Calculated properties

DFT (LDA) run on InBAs2 [P3m1], on the lattice of InBP2 finished: DOS within ~0.2 eV of EF = 0.181 states/eV per atom
DFT-PBEsol run on tetragonal RbMgAs [P4/nmm] finished: bulk modulus K = 26 GPa
PET-OMat-S (machine-learned potential) run on Hf2Mn3Ga [R-3m] finished: cell volume per atom = 15 Å³ per atom
DFT-r2SCAN run on tetragonal LuAuAg [I4mm] finished: Debye temperature from elastic constants = 222.3 K
DFT-PBEsol run on A15 Zr3Au, -1% biaxial strain in the (110) plane finished: DOS within ~0.2 eV of EF = 1.065 states/eV per atom, E(ε) − E(0) = 2.564 meV per atom, average in-plane stress (σxx + σyy)/2 (tensile > 0) = -2.116 GPa
DFT-r2SCAN run on orthorhombic VSi2C3 [Cmc21], on the lattice of MoSi2C3 finished: magnetization M = 0.2 μB per atom
PBEsol+DMFT run on tetragonal TiVGe [I4/mmm] finished: long-time d-shell moment in the paramagnet (maximum over sites) = 0.183 μ_B, highest instantaneous on-site magnetic moment of the d electrons = 1.853 μ_B, quasiparticle mass enhancement 1/Z = 1.245
DFT-r2SCAN run on hexagonal Sc3Cu2Ag3 [P-62m] finished: calculated energy band gap = 0.0 eV
HSE06+D3(BJ) run on monoclinic C4H9Cl2F3O3PSeSb [P21/c] finished: cell volume per atom = 14 Å³ per atom
DFT-PBEsol run on rhombohedral NaIn4I5 [R-3m], +3.6% biaxial strain in the (0001) plane finished: E(ε) − E(0) = 4.255 meV per atom, average in-plane stress (σxx + σyy)/2 (tensile > 0) = 0.486 GPa
HSE06+D3 run on Xe [Im-3m], +3.6% shear strain between [001] and [110] finished: calculated direct gap Eg,dir = 7.340 eV, E(ε) − E(0) = 0.490 meV per atom, shear stress τ = 0.058 GPa [observed: unstrained Xe (Fm-3m): band gap 9.33 eV (limit of the j=3/2 exciton series)]
PET-OMAD-S (machine-learned potential) run on orthorhombic ZrAgSn [Pnma] finished: bulk modulus K = 107 GPa
DFT-r2SCAN run on BaLiSi [P63/mmc] (remark: doubtful: it relaxed to a cell whose proportions differ from the given one's by over 8%) finished: calculated energy band gap = 0.0 eV
DFT-HSE06 run on Hf2CSe [P63/mmc] (remark: doubtful: it includes the strain energy of another functional's geometry) finished: E_f = -1.3 eV per atom
MVS run on tetragonal Mg2Sc2Li [I4/mmm], +2% biaxial strain in the (100) plane (remark: doubtful: the average over energy may be far from the value at the Fermi level itself, and can even change the other way) finished: DOS within ~0.2 eV of EF = 0.746 states/eV per atom
DFT-HSE06 run on trigonal NaBa3Ta2O9 [P-3m1], +5.4% shear strain between [1-100] and [11-20] finished: DOS within ~0.4 eV of EF = 0.489 states/eV per atom, E(ε) − E(0) = 7.186 meV per atom, shear stress τ = 3.005 GPa
SCAN+rVV10 run on YScRh2Te2 [P-4m2] finished: cell volume per atom = 21 Å³ per atom
SG4 run on Ti2Pd2InSb [Ama2], at 2.5 GPa finished: cell volume per atom = 19 Å³ per atom
rVV10 run on C18H10Cl2N2 [P21/c] (remark: doubtful) finished: electron band mass = 3.60 m0
DFT-HSE06 run on orthorhombic CsNbS3 [Amm2] finished: calculated direct gap Eg,dir = 2.426 eV
DFT-PBEsol run on LaLuBi2 [P4/mmm] finished: DOS within ~0.2 eV of EF = 0.143 states/eV per atom, Hill-averaged shear modulus GH = 30.87 GPa, Hill Young's modulus EH = 78.21 GPa, elastic tensor component C11 = 95.70 GPa, elastic tensor component C12 = 58.37 GPa, elastic tensor component C13 = 13.37 GPa
rev-vdW-DF2 run on cubic SiS2 [Pa-3] finished: cell volume per atom = 16 Å³ per atom [observed: SiS2 (I-42d): volume 21.34 Å³/atom (diffraction)]
DFT-r2SCAN run on Ru2CoPt4Cu [P4/mmm] (remark: doubtful) finished: Hill-averaged shear modulus GH = 92.65 GPa, Hill Young's modulus EH = 244.4 GPa, elastic tensor component C11 = 297.8 GPa, elastic tensor component C12 = 178.1 GPa, elastic tensor component C13 = 186.2 GPa, elastic tensor component C33 = 334.7 GPa
GW (G0W0@HSE06) run on tetragonal AgAuZnSiTe4 [I-4] finished: calculated direct gap Eg,dir = 0.794 eV